We ran r2SCAN meta-GGA on Ti4MoAl3 (space group Cm) and found that its a is 9.919 Å, its lattice parameter b is 9.190 Å and its length of lattice vector c is 2.830 Å.

When a tantalum-for-zirconium substitution in ZrCrNi4 (space group F-43m) (1 in 4) is calculated with OFR2 (remark: not the ground state; doubtful: it includes the strain energy of another functional's geometry), the energy of substitution is 0.68 eV.

We ran r2SCAN meta-GGA on ordered Ta0.5Nb0.5As2 (space group P1) and found that its volume is 18.1 A^3/atom.

When a neutral niobium vacancy in Nb2FePtSn2 (space group I-42d) (24-atom cell, from the pure elements) is calculated with r²SCAN+rVV10 (remark: doubtful: it includes the strain energy of another functional's geometry), the energy of formation is 2.60 eV.

We ran HISS on the (100) facet of cadmium selenide (space group Pmmn) (4.3 Å film) (remark: doubtful: it includes the strain energy of another functional's geometry) and found that its surface energy per unit area is 0.26 J/m².

When ordered Zn0.5Mg0.25Cd0.25S0.75Se0.25 (space group Pm) is calculated with DFT-LDA, the volume is 21.8 A^3/atom.

When Pd5Cu2Sb (space group Fmmm) is calculated with mBEEF, the density of states N(E) averaged over approximately E_F ± 0.4 eV is 0.511 states/eV per atom.

When the neutral oxygen interstitial in ordered MoS0.75Se0.5Te0.75 (space group Pm) (24-atom cell, from the pure elements) is calculated with DFT-LDA (remark: doubtful: it includes the strain energy of another functional's geometry), the energy of formation is -0.02 eV.

We ran HSE06 hybrid DFT on Pt2B (space group P63/mmc) and found that its density of states N(E) averaged over approximately E_F ± 0.4 eV is 0.394 states/eV per atom.

We ran HSE06 hybrid DFT on Cd2SSe (space group I-42d) and found that its Hill-averaged shear modulus G_H is 17.46 GPa, its modulus of elasticity (Hill average) is 47.39 GPa, its elastic stiffness coefficient c11 is 68.17 GPa, its elastic stiffness coefficient c12 is 48.70 GPa, its elastic stiffness coefficient c13 is 48.64 GPa and its elastic stiffness coefficient c33 is 68.98 GPa.

When a carbon-for-nitrogen substitution (next to 1 Al and 3 Ga) in ordered Ga0.5Al0.5N (space group R3m) (1 in 16) is calculated with DFT (PBEsol), the energy of substitution is 3.91 eV.

When SbGaS2Te (space group Cc) is calculated with DFT (PBEsol), the polycrystalline shear wave velocity is 1.493 km/s and the Debye temperature from elastic wave velocities is 163.5 K.

We ran HISS+SOC on the (001) facet of WCr (space group Imma) (17.0 Å film) and found that its work function is 5.07 eV.

When the (100) facet of Ag4ZnIn2 (space group C2/m) (11.6 Å film) is calculated with optB88-vdW (remark: doubtful), the density of states N(E) averaged over approximately E_F ± 0.2 eV is 0.434 states/eV per atom.

When a neutral sulfur-on-platinum antisite (site 1 of 5) in ordered PtSSe0.8Te0.2 (space group P3m1) (45-atom cell) is calculated with HISS, the density of states N(E) averaged over approximately E_F ± 0.4 eV is 0.119 states/eV per atom.

We ran DFT (PBEsol) on a copper-for-iron substitution in FeRh2Se4 (space group P-1) (1 in 4) and found that its a is 3.678 Å, its lattice parameter b is 6.271 Å, its length of lattice vector c is 6.359 Å, its average of the 8 shortest interatomic distances from the doping site is 2.564 Å and its volumetric strain based on volume per atom is 1.610 %.

When Mn3Al (space group Pm-3m) is calculated with SOGGA, the density of states N(E) averaged over approximately E_F ± 0.4 eV is 1.366 states/eV per atom, the spin polarization near the Fermi level is 37.63 %, the maximum local spin moment is 1.513 μB, the E_MCA (positive: easy axis, negative: easy plane) is 0.000 meV atom⁻¹, the E_MCA/V (easy axis positive) is 0.000 MJ/m³ and the M_orb for the most magnetic atomic species is 0.008 μB.

We ran r2SCAN meta-GGA on a molybdenum-for-titanium substitution in Ti2ZnN (space group P63/mmc) (1 in 16) and found that its energy of substitution is 1.71 eV.

When an antimony-for-germanium substitution (site 2 of 5) in Sn2Ge5 (space group P-1) (1 in 20) is calculated with DFT (PBEsol) (remark: doubtful), the energy of substitution is 0.49 eV.

When a magnesium-for-gallium substitution (next to 1 As and 3 P) in In4Ga2P3As3 (space group Pm) (1 in 4) is calculated with r2SCAN meta-GGA, the a is 7.166 Å, the lattice parameter b is 4.153 Å, the length of lattice vector c is 10.26 Å, the average of the 4 shortest interatomic distances from the doping site is 2.538 Å and the volumetric strain based on volume per atom is 1.043 %.

We ran r²SCAN+rVV10 on an indium-for-palladium substitution in PdNi4Cu3 (space group P2/c) (1 in 4) and found that its density of states N(E) averaged over approximately E_F ± 0.4 eV is 0.861 states/eV per atom, its total magnetization of the cell is 9.668 μB and its maximum local spin moment is 0.714 μB.

We ran r²SCAN-L on ScMn4P2 (space group P42/mnm) (remark: doubtful: it includes the strain energy of another functional's geometry) and found that its ΔE_f is -0.66 eV/atom.

When the neutral boron interstitial in RuRhAl12 (space group Amm2) (28-atom cell) is calculated with mBEEF, the density of states N(E) averaged over approximately E_F ± 0.4 eV is 0.301 states/eV per atom.

When Ag2Sn2SiGeSe8 (space group C2) is calculated with MACE-MPA-0 (machine-learned potential), the volume is 29.4 A^3/atom.

When C substituting for B in HfB12 (space group Fm-3m) (8.33% C) is calculated with r2SCAN meta-GGA, the a is 7.327 Å, the average of the 5 shortest interatomic distances from the doping site is 1.660 Å and the volumetric strain based on volume per atom is -1.942 %.

Measurements on V2O5 (Pmmn) find an optical gap of 2.38 eV (orthorhombic layered (Pmmn), optical reflectance). We ran PBE0 on alpha-vanadium(V) oxide and found that its calculated maximum gap around the Fermi energy is 4.164 eV and its calculated energy of the lowest unoccupied state relative to the highest occupied state is 4.164 eV.

We ran HISS on the (010) facet of AgInZrTe3 (space group P21/m) (6.1 Å film) (remark: doubtful: it includes the strain energy of another functional's geometry) and found that its surface energy per unit area is 0.43 J/m².

We ran DFT (PBEsol) on a nickel-for-gold substitution (8-fold site) in Ca2Au3Zn4Sn (space group C222) (1 in 9) and found that its density of states N(E) averaged over approximately E_F ± 0.4 eV is 0.418 states/eV per atom.

We ran HISS on the (110) surface of Sc4GeO8 (space group C2/m) (8.9 Å film) and found that its electron affinity (EA) is 1.35 eV.

We ran r2SCAN meta-GGA on a neutral Ir vacancy in CrIr2Rh (space group I4/mmm) (32-atom cell) and found that its average outward relaxation of the first-neighbor shell around the defect is -0.020 Å and its maximum displacement of a host atom from its unrelaxed position is 0.056 Å.

When a niobium-for-hafnium substitution in Hf2TiS2Se4 (space group P-3m1) (1 in 8) is calculated with PBEsol+DMFT, the largest persistent d-electron local moment in the paramagnet is 0.223 μB and the largest unscreened (instantaneous) d-shell local moment is 1.690 μB.

When a neutral sulfur vacancy in barium sulfide (space group R-3m) (under +0.8% of biaxial strain in the (111) plane, 32-atom cell) is calculated with rSCAN (remark: doubtful: the moment doesn't fit the electron count, so bands are partly filled on this k-mesh), the total magnetization of the cell is 0.750 μB and the maximum local spin moment is 0.015 μB.